{"compound": "BaCdSi", "space_group": "P6₃/mmc", "method": "r²SCAN", "magnetization M [μB per atom]": 0.0}
{"compound": "IrPS", "space_group": "Pca2₁", "method": "r²SCAN", "magnetization M [μB per atom]": 0.0}
{"compound": "Bi₂OS₂", "space_group": "P4/nmm", "method": "PBE", "magnetization M [μB per atom]": 0.0}
{"compound": "SrFe₂O₄", "space_group": "Cmc2₁", "method": "HSE06", "magnetization M [μB per atom]": 0.0}
{"compound": "CsNiO₂", "space_group": "Cmce", "method": "PBE+U", "magnetization M [μB per atom]": 0.0}
{"compound": "Na2HfO3", "space_group": "Immm", "method": "HSE06", "magnetization M [μB per atom]": 0.0}
{"compound": "Ba2HfTiO6", "space_group": "P4mm", "method": "r²SCAN", "magnetization M [μB per atom]": 0.0}
{"compound": "HfP₂S₆", "space_group": "Fdd2", "method": "r2SCAN+rVV10", "magnetization M [μB per atom]": 0.0}
{"compound": "Hf4NiAl2", "space_group": "Cmmm", "method": "r²SCAN", "magnetization M [μB per atom]": 0.0}
{"compound": "BaCaCl₄", "space_group": "P2₁/c", "method": "r2SCAN+rVV10", "magnetization M [μB per atom]": 0.0}
{"compound": "Sr4Bi3", "space_group": "I-43d", "method": "PBE", "magnetization M [μB per atom]": 0.0}
{"compound": "Cs3Bi2Br9", "space_group": "P-3m1", "method": "r2SCAN+rVV10", "magnetization M [μB per atom]": 0.0}
{"compound": "K4Nb2S11", "space_group": "C2", "method": "r2SCAN+rVV10", "magnetization M [μB per atom]": 0.0}
{"compound": "LiMn₂ScO₆", "space_group": "R3", "method": "r2SCAN+U", "remark": "the magnetic order is undecided", "magnetization M [μB per atom]": 0.6}
{"compound": "CsCdAs", "space_group": "P6̄m2", "method": "r²SCAN", "magnetization M [μB per atom]": 0.0}
{"compound": "NaTaNbSe₄", "space_group": "P3m1", "method": "vdW-DF-cx", "magnetization M [μB per atom]": 0.0}
{"compound": "TiRuAs", "space_group": "P31m", "method": "r2SCAN+rVV10", "magnetization M [μB per atom]": 0.0}
{"compound": "UCoAs2", "space_group": "P4/nmm", "method": "r²SCAN", "remark": "the magnetic order is undecided", "magnetization M [μB per atom]": 0.1, "experimental value": "net moment 0.45 μB/atom (roughly)"}
{"compound": "Ca₂YTe₃", "space_group": "P6₃/mcm", "method": "PBE", "magnetization M [μB per atom]": 0.0}
{"compound": "MoN", "space_group": "Cmce", "method": "r²SCAN", "magnetization M [μB per atom]": 0.0}
{"compound": "La₂SCl₂", "space_group": "R3̄m", "method": "r2SCAN+rVV10", "magnetization M [μB per atom]": 0.0}
{"compound": "CsLuF₄", "space_group": "Fd3̄m", "method": "PBE0", "magnetization M [μB per atom]": 0.0}
{"compound": "HgF₂", "space_group": "Pnma", "method": "PBE", "magnetization M [μB per atom]": 0.0}
{"compound": "LiVN₂", "space_group": "P4/nmm", "method": "HSE06", "magnetization M [μB per atom]": 0.0}